| crystal | symmetry | case | theory | remark | result | experimental value |
|---|---|---|---|---|---|---|
| Ta2Si | Pnma | Ti substituting for Ta (10-fold site), 1 in 16 | r²SCAN | - | DOS near EF (about ±0.4 eV) 0.320 states/eV per atom | - |
| CdCl2-type CdBr2 | - | ultrathin sheet, 3 layers thick | PBEsol+D3 | - | conduction band minimum below the vacuum level 4.4 eV | - |
| MgSn3O4 | - | ultrathin sheet | HSE06 | - | IP 5.6 eV | - |
| CaPtSi | P21/c | - | PET-MAD-S 1.6 (machine-learned potential) | - | formation energy -1.0 eV per atom | - |
| A15 Nb3Pt | - | - | r²SCAN+D3(BJ)-ATM | - | DOS near EF (about ±0.4 eV) 1.057 states/eV per atom | - |
| La3RhNi2Sn3 | P-62m | (10-10) slab, 6.4 Å thick | HISS | - | calculated bandgap energy 0.0 eV | - |
| Ti3NbRu4 | P4/mmm | (110) slab, 6.5 Å thick | r²SCAN | - | surface energy per unit area 2.6 J/m² | - |
| Cr3N2 | R-3c | (0001) slab, 7.1 Å thick | PBEsol | - | work function φ 5.7 eV | - |
| Cu2MnSiS4 | I-42m | - | PBEsol | - | elastic constant C33 111.0 GPa; elastic constant C44 38.00 GPa; largest on-site spin moment 4.065 μ_B; νH 0.351; polycrystalline longitudinal sound velocity 5.667 km s⁻¹; isotropic aggregate VS 2.712 km s⁻¹ | Cu2MnSiS4 (Pmn21): ordered moment = 4.1 μB (for Mn, 2 K, neutron powder diffraction) |
| RbCrCl3 | C2/c | (110) surface, 12.0 Å film | PBEsol | not the ground state | net spin moment 0.8 μB/atom | - |
| Ag6InSb | Pmm2 | neutral antisite Ag on the In sublattice, 32-atom supercell, referenced to the pure elements | PET-MAD-S 1.6 (machine-learned potential) | - | defect formation energy 0.3 eV | - |
| SrCaAuZn3 | Cm | - | vdW-DF3-opt1 | doubtful: it includes the strain energy of another functional's geometry | ΔE_mix vs. Cm Ca2AuZn3 and Cm Sr2AuZn3 9.050 meV per atom | - |
| MnNi3 | I4/mmm | (100) surface, 8.8 Å film | PBEsol | - | net spin moment 1.2 μB/atom | - |
| NdPdSb2 | P4/nmm | Pt substituting for Pd, x_Pt = 25% | MS-PBEl | - | DOS near EF (about ±0.4 eV) 0.984 states/eV per atom; spin polarization ratio near the Fermi energy 40.53 %; net spin magnetization integrated over the cell 13.13 μ_B; largest on-site spin moment 2.827 μ_B | - |
| K2MnCl4Br2 | I4/mmm | (101) slab, 5.7 Å thick | vdW-DF-C09 | - | net spin moment 0.3 μB/atom | - |
| Cu5Al4 | I4/mmm | Pd substituting for Cu (next to 4 Al and 8 Cu), substitution level 1/15 | BEEF-vdW | doubtful: it includes the strain energy of another functional's geometry | substitution energy -1.2 eV | - |
| Ir3Zn7 | C2/m | (010) slab, 7.7 Å thick | PBEsol | - | surface energy per unit area 1.7 J/m² | - |
| WPtAu | P4/nmm | (100) slab, 4.2 Å thick | TM | doubtful | DOS near EF (about ±0.2 eV) 0.726 states/eV per atom | - |
| Fe5Co | P-3m1 | (11-20) slab, 5.9 Å thick | PBEsol | - | net spin moment 2.5 μB/atom | - |
| CsTlZn2Sb2 | P-3m1 | (11-20) slab, 6.8 Å thick | r²SCAN | - | surface energy per unit area 0.4 J/m² | - |
| Sr3AsBi | Pmmn | (100) surface, 4.8 Å film | r²SCAN | - | IP 2.9 eV | - |
| Ta2NiS4 | P-3m1 | ultrathin sheet, 1 monolayer | LDA | - | net spin moment 0.0 μB/atom | - |
| ordered W0.625Mo0.375 | P4/mmm | neutral Mo vacancy defect (site 2 of 2), supercell size: 32 atoms | HSE06 | - | DOS near EF (about ±0.4 eV) 0.432 states/eV per atom | - |
| Ba2Nb2O7 | C2/m | (110) slab, 12.4 Å thick | HSE06 | - | calculated min. direct gap 5.561 eV | - |
| NiGaO3 | - | (001) thin film, t_film ≈ 9 Å, surface ∥ parent {0001}_hex, Sc replacing the outermost Ga | HSE06 | - | calculated bandgap energy 2.0 eV | - |
| Pt3NiCu4 | Amm2 | neutral Pt vacancy (next to 5 Cu, 1 Ni and 6 Pt), 32-atom cell | PBEsol | - | DOS near EF (about ±0.4 eV) 0.968 states/eV per atom; spin polarization ratio near the Fermi energy -5.12 %; net spin magnetization integrated over the cell 0.726 μ_B; largest on-site spin moment 0.224 μ_B | - |
| Sr2ScRuO6 | R-3 | neutral Sc-on-Sr antisite, 30-atom cell | HSEsol | not the ground state; doubtful | calculated maximum bandgap in the neighbourhood of the Fermi energy 1.449 eV | - |
| full-Heusler Ba2AuSb | - | (110) slab, 8.6 Å thick | r²SCAN | - | IP 3.2 eV | - |
| MnFe2C | P21/c | - | PBEsol+DMFT | - | calculated bandgap energy 0.0 eV | - |
| Na4InBr5 | I4/m | (100) slab, 9.6 Å thick | HSE06 | - | conduction band minimum below the vacuum level 1.7 eV | - |
| Ta5W4Cu | P4/mmm | - | r²SCAN+SOC | - | DOS near EF (about ±0.2 eV) 0.797 states/eV per atom | - |
| Nb12PtSn3 | Pmmm | neutral Sn vacancy defect (site 1 of 2), 32-atom supercell, referenced to the pure elements | PET-OMAD-S (machine-learned potential) | - | defect formation energy 4.1 eV | - |